{"formula": "orthorhombic TlFeBr3", "sg": "Pnma, no. 62", "case": "(001) surface plane, 22.6-Å-thick slab", "xc": "PBEsol", "E_vac − EF [eV]": 4.6}
{"formula": "Tl2CdSe2", "sg": "Pbam", "xc": "r2SCAN", "formation energy from the elements [eV per atom]": -0.4}
{"formula": "Nb14ZnSn", "sg": "P4/mmm", "case": "neutral Nb vacancy (site 1 of 5), 32-atom cell, from the pure elements", "xc": "HSE06", "remark": "doubtful: it includes the strain energy of another functional's geometry", "E_f [eV]": 2.1}
{"formula": "orthorhombic InGa4N5", "sg": "Imm2, no. 44", "case": "C_N (next to 2 Ga and 2 In), on 1 of 15 sublattice sites", "xc": "PBEsol", "remark": "doubtful: the moment doesn't fit the electron count, so bands are partly filled on this k-mesh", "computed largest spacing between adjacent energy levels near the Fermi level [eV]": 0.417, "computed energy separation between the highest filled and lowest empty states [eV]": 0.000, "expt.": "In0.20Ga0.80N (alloy, P63mc): band gap 2.4 eV (film, 298 K, n-type, corrected for Fermi energy using interpolated electron mass, resonant Raman scattering)"}
{"formula": "B1 strontium sulphide", "case": "(110) surface plane, 6.3-Å-thick slab", "xc": "vdW-DF", "computed direct band gap [eV]": 1.193, "expt.": "bulk SrS (NaCl structure, Fm-3m): smallest direct gap 4.83 eV (2 K, at X)"}
{"formula": "V5Al4", "sg": "I4/mmm", "case": "(110) surface, 12.2 Å film", "xc": "HSE06", "mean density of states in a window of roughly ±0.2 eV centred on EF [states/eV per atom]": 0.455}
{"formula": "ilmenite nickel(II) titanate", "case": "Re_Ti, on 1 of 8 sublattice sites", "xc": "MGGAC", "remark": "not the ground state; doubtful: the run may have ended in a false, metastable or unconverged electronic or spin state", "total spin moment ms of the cell [μ_B]": 15.01}
{"formula": "tetragonal AuAg8", "sg": "I4/mmm, no. 139", "xc": "LDA", "computed band gap Eg [eV]": 0.0}
{"formula": "orthorhombic Ba2SrMgSi2", "sg": "Pmc21, no. 26", "xc": "LAK", "directionally averaged hole effective mass (harmonic mean) [m_e]": 0.531}
{"formula": "orthorhombic Ru3PtAl4", "sg": "Pmmm, no. 47", "xc": "r2SCAN", "mean density of states in a window of roughly ±0.4 eV centred on EF [states/eV per atom]": 0.494}
{"formula": "monoclinic InGa3P2Sb2", "sg": "C2, no. 5", "xc": "HSE06", "computed largest spacing between adjacent energy levels near the Fermi level [eV]": 1.239, "computed energy separation between the highest filled and lowest empty states [eV]": 1.239}
{"formula": "trigonal MnIr3Al2", "sg": "P-3m1, no. 164", "case": "(10-10) surface plane, 3.7-Å-thick slab", "xc": "r2SCAN", "remark": "doubtful", "γ_surf [J/m2]": 2.7}
{"formula": "LiInTe2", "sg": "Pnnm", "xc": "HISS+SOC", "computed band gap Eg [eV]": 0.7, "expt.": "LiInTe2 (tetragonal, I-42d): band gap 1.5 eV (direct)"}
{"formula": "rhombohedral NiSnO3 (nickel stannate)", "sg": "R3c, no. 161", "case": "Fe_Ni, on 1 of 8 sublattice sites", "xc": "mBEEF", "computed largest spacing between adjacent energy levels near the Fermi level [eV]": 1.144, "computed energy separation between the highest filled and lowest empty states [eV]": 0.000}
{"formula": "cubic PdPt3Sn8", "sg": "Pm-3m, no. 221", "xc": "PET-MAD-S 1.6 (machine-learned potential)", "mean atomic volume [Å^3/atom]": 23}
{"formula": "pyrite-type palladium diselenide", "case": "(010) surface plane, 6.0-Å-thick slab", "xc": "vdW-DF-cx", "remark": "doubtful", "E_vac − EF [eV]": 5.1, "expt.": "PdSe2 (puckered pentagonal layered, Pbca): work function 4.88 eV (film, 20 layers, Kelvin probe force microscopy)"}
{"formula": "tetragonal AgInGeO4", "sg": "I-4, no. 82", "case": "O_i^0, supercell of 28 atoms", "xc": "PBEsol", "remark": "doubtful: the moment doesn't fit the electron count, so bands are partly filled on this k-mesh", "total spin moment ms of the cell [μ_B]": 0.524, "maximum atom-resolved spin moment [μ_B]": 0.119}
{"formula": "monoclinic In3Ga2P2Sb3", "sg": "Cm, no. 8", "case": "V_Ga^0 (next to 4 Sb), pure-element reservoirs, 30-atom supercell", "xc": "PBEsol", "remark": "doubtful", "E_f [eV]": 1.5}
{"formula": "Ta5Nb2Co6", "sg": "R-3m", "case": "(10-11) surface, 4.2 Å film", "xc": "PBEsol", "computed band gap Eg [eV]": 0.0}
{"formula": "Chevrel-phase EuMo6Se8", "case": "Se_Mo^0, pure-element reservoirs, 30-atom supercell", "xc": "PET-OMat-S (machine-learned potential)", "E_f [eV]": 2.3}
{"formula": "trigonal HgO (mercury(II) oxide)", "sg": "P3221, no. 154", "case": "H_O, x_H = 8.33%", "xc": "r2SCAN+D3(BJ)", "unit-cell parameter a [Å]": 3.570, "cell length c [Å]": 8.816, "average nearest-neighbor distance at the 2-coordinate dopant site [Å]": 1.788, "ΔV_atom/V_atom [%]": -0.474}
{"formula": "orthorhombic Sn3Si3C2", "sg": "Pmm2, no. 25", "xc": "WC", "mean density of states in a window of roughly ±0.4 eV centred on EF [states/eV per atom]": 0.186}
{"formula": "orthorhombic Sr2Bi2O5", "sg": "Pnma, no. 62", "case": "Ti_Bi (site 2 of 2), on 1 of 8 sublattice sites", "xc": "HSE06", "computed energy separation between the highest filled and lowest empty states [eV]": 1.651, "total spin moment ms of the cell [μ_B]": 1, "maximum atom-resolved spin moment [μ_B]": 0.404}
{"formula": "Sc2AgGa2", "sg": "C2/m", "case": "(010) surface, 8.5 Å film", "xc": "r2SCAN+SOC", "remark": "doubtful: it includes the strain energy of another functional's geometry", "γ_surf [J/m2]": 1.5}